Simulation summary

Crystal  Symmetry  Case  Functional  Remark  Result  experiment
rhombohedral PbMn$_2$O$_3$(CO$_3$)  R$\bar{3}$  -  r2SCAN+rVV10  -  maximum local magnetic moment 4.13 Bohr magnetons; μ_0M_s 0.00 T  -
monoclinic europium orthosilicate  C2/m  -  r2SCAN+rVV10  -  formation enthalpy -3.28 eV per atom  -
rhombohedral La$_2$CuFeO$_6$  R$\bar{3}$  -  r2SCAN+U  -  maximum local magnetic moment 3.76 Bohr magnetons  -
SrAl4Te7  Pmn21  -  DD-r2SCANH with spin-orbit coupling  -  lowest direct band-to-band transition energy minus band gap in DD-r2SCANH 0.01 eV  -
orthorhombic Cu$_2$BeSiS$_4$  Pmn2$_1$  -  PBE  -  calculated bandgap energy 1.54 eV  -
SbSeBr  Pnma  -  HSE06  -  calculated minimum direct energy gap 2.15 eV  -
Ti2Rh  I4/mmm  -  r²SCAN  -  cell volume per atom 15.2 A^3/atom  -
triclinic gallium phosphate  P$\bar{1}$  -  PBE  -  formation enthalpy -2.07 eV per atom  GaPO4 (trigonal, P3121): formation enthalpy = -1413 kJ/mol
Co2SiO4  Fd-3m  -  r2SCAN+U  -  crystallographic density D$_x$ 5.15 g/cc; formation energy with respect to competing phases 25 meV per atom  density = 5.173 g/cm³ (γ (spinel), 296 K, X-ray diffraction)
orthorhombic ScFe$_4$B$_8$  Immm  -  r²SCAN  the magnetic order is undecided  magnetic moment per atom 0.00 μB/atom  -
Ru2NdGe2  No. 139  -  PBE  -  cell volume per atom 18.6 A^3/atom  -
rhombohedral perovskite cesium germanium chloride  -  -  evGW0 from r2SCAN  -  minimum vertical QP gap in eigenvalue-only self-consistent GW with fixed W (evGW0) 3.55 eV  -
hexagonal potassium osmate  P$\bar{6}$2m  -  r²SCAN  -  magnetic moment per atom 0.00 μB/atom  -
Ti9O11  P1  -  r2SCAN+U  -  formation enthalpy -2.81 eV per atom  -
Ca4P2O  I4/mmm  -  PBE  -  cell volume per atom 21.9 A^3/atom  -
rhombohedral NaMg$_4$As$_3$  R$\bar{3}$m  -  r2SCAN+rVV10  -  cell volume per atom 22.9 A^3/atom  -
Ti2CrC2N  P-3m1  -  r²SCAN  -  calculated minimum direct energy gap 0.27 eV  -
KU2Se6  Immm  -  PBE  -  magnetic moment per atom 0.44 μB/atom  -
orthorhombic CoAsO$_4$  Cmmm  spin-paired calculation  r2SCAN+U  -  cell volume per atom 8.9 A^3/atom  -
cubic K$_2$NaBiCl$_6$  Fm$\bar{3}$m  -  HSEsol  -  formation enthalpy -1.63 eV per atom  -
MgMnF4  P2/c  -  r2SCAN+U+rVV10  -  cell volume per atom 11.6 A^3/atom  -
hexagonal Lu$_2$ScIr$_2$Ga$_3$  P$\bar{6}$m2  -  PBE  -  formation enthalpy -0.74 eV per atom  -
KCuTe  P63/mmc  -  r²SCAN  -  cell volume per atom 28.6 A^3/atom  volume = 28.57 Å³/atom (diffraction)
orthorhombic TlGaO$_2$  Cmce  -  r²SCAN  -  magnetic moment per atom 0.00 μB/atom  -